Simulation summary

ZrNbCN [R3m] by GGA-PBE -> heat of formation -1.1 eV atom⁻¹
ZrWS2 [Pmm2], uniaxially strained by -3% along [010], zero transverse strain by rev-vdW-DF2 -> DOS near EF (about ±0.2 eV) 0.486 states/eV per atom, avg. Fermi velocity vF 5.011 10⁵ m/s, uniaxial stress (+ tensile, − compressive) -10.93 GPa
Si4GeSn3 [P2] by LDA -> heat of formation 0.1 eV atom⁻¹
NaLiNb2O6 [R3] by HSE06@PBE -> computed band gap Eg 5.1 eV
InGa2As2Sb [Imm2], (001) biaxial strain, ε∥ = +2%, ε⊥ = 0 by GGA-PBEsol (remark: without LO-TO splitting) -> highest phonon wavenumber at q = 0 (without LO–TO splitting) 241 cm⁻¹
Ni11CdO16 [P-4m2] by r²SCAN -> maximum spin magnetic moment on a single atom 1.780 μ_B
TiYAl2O6 [P4/mmm] by GGA-PBEsol -> theoretical density 4.956 g/cm3, mean nearest-neighbour (NN) spacing 1.957 Å, lattice parameter a 3.643 Å, c lattice constant 7.241 Å, mean Ti-site bond distance (CN = 12) 2.551 Å
hcp Sc [P63/mmc], at 1.5 GPa by PW91 -> DOS near EF (about ±0.2 eV) 1.872 states/eV per atom, avg. Fermi velocity vF 2.516 10⁵ m/s
Ir3CoAl6 [P3m1] by AM05 -> DOS near EF (about ±0.2 eV) 0.575 states/eV per atom
GaB5N3Sb3 [P3m1], at 4.5 GPa by r²SCAN+rVV10 -> theoretical density 6.209 g/cm3, mean nearest-neighbour (NN) spacing 1.925 Å, average distance from the Sb site to the atoms in its nearest-neighbour shell 2.478 Å
NASICON-type CaTi4P6O24, +1.5% [0001] uniaxial strain by PET-OMAD-S (machine-learned potential) -> strain energy Es 0.923 meV atom⁻¹, uniaxial stress (+ tensile, − compressive) 1.490 GPa
InGa3O6 [Cm], +1.6% uniaxial strain along [001] by HSE06@PBE -> computed lowest direct band-gap energy E_dir 3.289 eV [measured: In0.5Ga1.5O3 (alloy, monoclinic beta-Ga2O3 type (dominant), C2/m): band gap = 4.55 eV (film)]
LaScO3 [P3m1], at p = 8 GPa by r²SCAN (remark: doubtful) -> directionally averaged hole effective mass (harmonic mean) 2.179 mₑ
Sb2O2ClBr, nanosheet, uniaxial strain εyy = +4.8%, y in-plane and ⊥ shortest lattice vector by GGA-PBEsol -> lattice parameter a 3.694 Å, cell length b 7.867 Å, mean nearest-neighbour (NN) spacing 2.382 Å, thickness excluding van der Waals radii 5.567 Å, minimum first-shell distance around O 2.125 Å, largest O–ligand distance in the first coordination shell 2.507 Å
2H-WSSe [P63mc] by LDA+SOC -> volume 18 Å^3/atom
1T-HfS2 [P-3m1], +2% uniaxial strain along [1-100], other dimensions held by LDA -> computed band gap Eg 0.7 eV [measured: HfS2 (P-3m1): band gap = 1.96 eV (n-type)]